DFT results

Formula & Symmetry & System & Functional & Remark & Result & experiment \\
\hline
wurtzite AlSb & P63mc & (11-20) surface, 8.7 Å film & r2SCAN meta-GGA & - & mean distance to the nearest neighbour 2.646 Å; distance between the film's outermost nuclei 7.020 Å; shortest distance between two atoms 2.626 Å & - \\
monoclinic In$_{5}$NP$_{2}$As$_{2}$ & Cm & neutral In monovacancy (V$_\text{In}$) (site 5 of 5), periodic cell with 30 atoms & r2SCAN meta-GGA & - & mean outward shift of the defect site's first shell of neighbours -0.275 Å; largest shift of a host atom 0.404 Å & - \\
rhombohedral WSSe & R3m & sheet, number of layers: 1 & HSE06@PBE & doubtful & electron affinity 3.6 eV & - \\
trigonal Al$_{6}$P$_{2}$NAs$_{3}$ & P31m & Sn-on-Al substitution (Sn$_\text{Al}$) (site 1 of 3), 1 in every 18 substituted & r2SCAN meta-GGA & - & substitution energy 2.7 eV & - \\
trigonal InAlAs$_{2}$ (indium aluminum arsenide) & P3m1 & (11$\bar{2}$0) face, thickness t = 6.2 Å & GGA-PBEsol & - & surface energy 0.6 J/m2 & - \\
monoclinic SnPb$_{2}$GeSi$_{8}$ & Cm & - & GGA-PBEsol & - & volume 24 Å³/atom & - \\
monoclinic AlBNP(010) surface & Cm & thickness t = 6.1 Å & DFT-LDA & doubtful: it includes the strain energy of another functional's geometry & surface energy 1.1 J/m2 & - \\
Cd3Zn3S4Se2 & P3m1 & neutral S-on-Se antisite (next to 1 Cd and 3 Zn), 36-atom cell & GGA-PBE & - & theoretical widest gap near the Fermi level 0.649 eV; theoretical gap between filled and empty levels 0.649 eV & - \\
tetragonal intermetallic TiTaCo$_{3}$Al$_{3}$ & P$\bar{4}$m2 & neutral Ti on the Al site (Ti$_\text{Al}$) (next to 4 Al, 4 Co and 4 Ta), 32-atom host supercell, chemical potentials taken from the elemental phases & GGA-PBEsol & - & defect formation energy 0.3 eV & - \\
tetragonal LiGaO$_{2}$ (lithium gallium oxide) & P4/mmm & - & PBE+D3(BJ) & - & volume 9 Å³/atom & LiGaO2 (Pna21): volume 10.75 Å³/atom (diffraction) \\
orthorhombic intermetallic Ru$_{3}$Ni & Cmc2$_{1}$ & - & GGA-PBE & - & density of states within about 0.2 eV of the Fermi level 1.090 states/eV per atom & - \\
intermetallic Mo$_{3}$Sn & - & (0001) film, about 9 Å thick, with gallium in place of the outermost tin & GGA-PBEsol & - & density of states within about 0.2 eV of the Fermi level 0.729 states/eV per atom & - \\
rhombohedral Sc$_{4}$InN$_{5}$ (scandium indium nitride) & R$\bar{3}$m & - & r2SCAN meta-GGA & - & lattice constant a 3.219 Å; lattice constant c 39.15 Å & - \\
NiSi (nickel silicide) & - & (001) film, about 8 Å thick, with germanium in place of the outermost silicon & GGA-PBEsol & - & work function 4.6 eV & - \\
rhombohedral InGaS$_{2}$ (indium gallium sulfide) & R3m & - & PBE+D3(BJ) & - & mean electron mass 0.16 m_e & - \\
monoclinic TaWSi$_{4}$ (tantalum tungsten silicide) & C2/m & Nb-on-W substitution (Nb$_\text{W}$), x_Nb = 16.7% & r2SCAN meta-GGA & - & density of states within about 0.4 eV of the Fermi level 0.232 states/eV per atom & - \\
cubic BeCoNiGe (beryllium cobalt nickel germanide) & F$\bar{4}$3m & - & MACE-MPA-0 (machine-learned potential) & - & lowest optical phonon at the zone centre (negative if imaginary) 185.9 cm⁻¹ & - \\
tetragonal Cd$_{2}$SSe & P4/mmm & - & GGA-PBEsol & - & lattice constant a 3.899 Å; lattice constant c 5.522 Å & - \\
L12 Pd$_{3}$Fe & Pm$\bar{3}$m & Co-on-Fe substitution (Co$_\text{Fe}$), 1 in every 8 substituted & GGA-PBE & - & density of states within about 0.4 eV of the Fermi level 1.079 states/eV per atom; spin polarisation near the Fermi level -49.22 %; net spin moment of the cell 33.11 μB; largest spin moment on one atom 3.295 μB & - \\
monoclinic MgCd$_{3}$S$_{2}$Se$_{2}$ & Cm & - & PET-OMat-S (machine-learned potential) & - & volume 27 Å³/atom & - \\
monoclinic Ti$_{2}$CSi & P2$_{1}$/m & - & AM05 & - & density of states within about 0.2 eV of the Fermi level 0.512 states/eV per atom & - \\
cubic LiH (lithium hydride) & Fm$\bar{3}$m & (110) face, thickness t = 14.2 Å & MACE-MPA-0 (machine-learned potential) & - & surface energy 0.9 J/m2 & - \\
GeTiO4 & Cmmm & (100) surface, 12.8 Å film & GGA-PBEsol & - & mean distance to the nearest neighbour 1.852 Å; distance between the film's outermost nuclei 12.24 Å; shortest distance between two atoms 1.796 Å & - \\
cubic CsRbW$_{4}$O$_{12}$ (cesium rubidium tungsten oxide) & F$\bar{4}$3m & - & PET-OMAD-S (machine-learned potential) & - & highest zone-centre vibration of the computed cell 814.8 cm⁻¹ & - \\